Computed values

In6AlP7 (#160) was studied in DFT (r2SCAN), where its V/N equals 25 Å³ per atom.

ScB3N4 (#215) was studied in r2SCAN+SOC, where its V/N equals 8 Å³ per atom.

Ti4Mo3 (Cm) (at 15 GPa) was studied in PET-MAD-S 1.6 (machine-learned potential), where its V/N equals 15 Å³ per atom.

Experimentally, unstrained CH7N7O4 (Pc) has a volume of 9.59 Å³/atom (293 K, diffraction). CH7N7O4 (Pc) (+3.6% biaxial strain in the (001) plane) was studied in rVV10, where its V/N equals 9 Å³ per atom.

Sn3Pb3Se2Te4 (#8) was studied in r2SCAN+rVV10, where its V/N equals 31 Å³ per atom.

Within hybrid DFT (HSE06), Rb4TeSSe4 (Cm) (+0.8% biaxial strain in the (100) plane) is found to have a V/N of 36 Å³ per atom.

Within r2SCAN+rVV10, TiCoPtAl (F-43m) (-1.2% uniaxial strain along [001]) is found to have a V/N of 14 Å³ per atom.

Within DFT (r2SCAN), B2 NiHf (Pm-3m) is found to have a V/N of 16 Å³ per atom.